How well do first-principles methods describe Ti5AlSn2 (I4/mcm)?

Lattice constant c: calculated: r2SCAN meta-GGA 5.18 Å | experiment: 5.242 Å; 5.262 Å (tetragonal W5Si3-type, 300 K, powder XRD)
Lattice constant a: calculated: r2SCAN meta-GGA 10.54 Å | experiment: 10.558 Å (powder, X-ray Rietveld refinement)